Simulation summary

## AuSbV2O7 in C2, +3% biaxial strain in the (001) plane
DFT-PBEsol results
lattice constant a: 7.571 Å
lattice constant b: 8.985 Å
lattice constant c: 5.142 Å
density: 5.205 g/cm³
mean distance to the nearest neighbour: 1.767 Å
shortest distance from Au to its first shell of neighbours: 2.014 Å

## zinc-blende gallium nitride
DFT-PBEsol results
bulk modulus: 185 GPa
experimental value: GaN (wurtzite, P63mc): bulk modulus = 210 GPa (300 K, adiabatic, from the measured elastic constants)

## B2 CoGa in Pm-3m, +3% biaxial strain in the (110) plane
DFT-PBE results
calculated band gap: 0.00 eV

## MgCdF4 in Cmmm, +3% biaxial strain in the (010) plane
DFT-PBEsol results
longest distance from Mg to its first shell of neighbours: 2.077 Å
strain normal to the (010) plane: -1.212 %

## Cs2LiSbCl6 in P4/mmm, P4/mmm order with 33% unlike pairs
PBE+D3 results
volume: 31.2 Å³ per atom

## cubic strontium titanate in Pm-3m, +2% uniaxial strain along [110], other dimensions held
DFT-PBEsol results
remark: without LO-TO splitting
highest zone-center phonon: 522 cm⁻¹
experimental value: unstrained SrTiO3 (cubic perovskite, Pm-3m): highest zone-centre phonon = 546 cm⁻¹ (earlier experimental reports)

## MoS2, sheet
DFT-HSE06 results
electron affinity: 3.99 eV

## Cs2CuAlCl6 in P-3m1
DFT-r2SCAN results
calculated smallest direct gap: 2.766 eV

## PtNiSi4 in R-3m
DFT-r2SCAN results
density of states within about 0.2 eV of the Fermi level: 0.305 states/eV per atom

## IrCo3Si4 in R3
GFN1-xTB (tight binding) results
shear modulus (Hill average): 62.93 GPa
Young's modulus (Hill average): 168.3 GPa
elastic constant C11: 260.9 GPa
elastic constant C12: 138.1 GPa
elastic constant C13: 129.9 GPa
elastic constant C33: 236.3 GPa

## MgIn2As2 in R-3m
DFT-PBE results
remark: without LO-TO splitting
highest zone-center phonon: 209 cm⁻¹

## WSTe in Pm
PBE+D3(BJ) results
energy relative to the R3m order with 40% unlike pairs: -38.33 meV/atom

## In4Al4P4Sb3As in R3m, +1% biaxial strain in the (0001) plane, other dimensions held
DFT-r2SCAN results
energy relative to the unstrained cell: 2.567 meV/atom
mean in-plane stress, positive in tension: 1.502 GPa

## Ca6BiSiN2 in Fm-3m
SCAN results
density of states within about 0.2 eV of the Fermi level: 0.486 states/eV per atom

## Zr2NbN3 in Immm
DFT-PBEsol results
density of states within about 0.2 eV of the Fermi level: 0.357 states/eV per atom

## PdAu2Sn in P3m1, at 8 GPa
DFT-PBE results
volume: 18.1 Å³ per atom

## Pt3PdGe2Si2 in Pm, +1.5% biaxial strain in the (010) plane
r2SCAN+rVV10 results
density of states within about 0.2 eV of the Fermi level: 0.258 states/eV per atom

## Co3PtNi3 in R3m, +2% uniaxial strain along [0001], other dimensions held
DFT-PBEsol results
mean distance to the nearest neighbour: 2.480 Å
shortest distance from Ni to its first shell of neighbours: 2.461 Å
longest distance from Ni to its first shell of neighbours: 2.683 Å

## Li3Ru3PdO8 in R-3m
DFT-PBEsol results
spin polarisation near the Fermi level: -56.25 %
largest spin moment on one atom: 0.702 μB

## LaFe2SbO6 in R32
DFT-r2SCAN results
remark: not the ground state; doubtful: it includes the strain energy of another functional's geometry
formation energy: -1.99 eV per atom

## CaGa in Cmcm, on the lattice of CaSi
DFT (LDA) results
density of states within about 0.2 eV of the Fermi level: 0.728 states/eV per atom

## PtPdNi2 in I-4m2
DFT-PBE results
calculated band gap: 0.00 eV

## RuIn3 in P42/mnm, +1.2% biaxial strain in the (001) plane
DFT-PBEsol results
volume: 22.1 Å³ per atom

## CdIn2Se4 in P-42m, -0.5% biaxial strain in the (001) plane
HSE06@PBE results
calculated smallest direct gap: 1.696 eV
experimental value: unstrained CdIn2Se4 (pseudocubic, P-42m): smallest direct gap = 1.72 eV (300 K, optical)

## HfMoN2 in P3m1
DFT-PBEsol results
formation energy: -1.04 eV per atom

## KSrFe4As4 in C2/m
LAK results
volume: 19.3 Å³ per atom

## AuTlSe2 in I-4m2
DFT-r2SCAN results
density: 8.966 g/cm³
mean distance to the nearest neighbour: 2.718 Å
lattice constant a: 3.776 Å
lattice constant c: 14.53 Å
mean distance from the Au site to its 4 nearest neighbours: 2.519 Å

## zinc oxide in P63mc
rigid-ion Morse (force field) results
volume: 11.7 Å³ per atom

## Mo3Ga in Cmmm
DFT-r2SCAN results
formation energy: 0.00 eV per atom
experimental value: Mo3Ga (Pm-3n): formation enthalpy = -66.4 kJ/mol (powder, high-temperature direct synthesis calorimetry)

## Pt2GeSi in P21/m
DFT-PBE results
remark: without LO-TO splitting
highest zone-center phonon: 376 cm⁻¹

## W4Mo3N7 in P-6m2
DFT-PBEsol results
density of states within about 0.4 eV of the Fermi level: 0.535 states/eV per atom

## NbMoN2 in P-3m1, +2% uniaxial strain along [0001]
DFT-PBEsol results
density of states within about 0.2 eV of the Fermi level: 0.412 states/eV per atom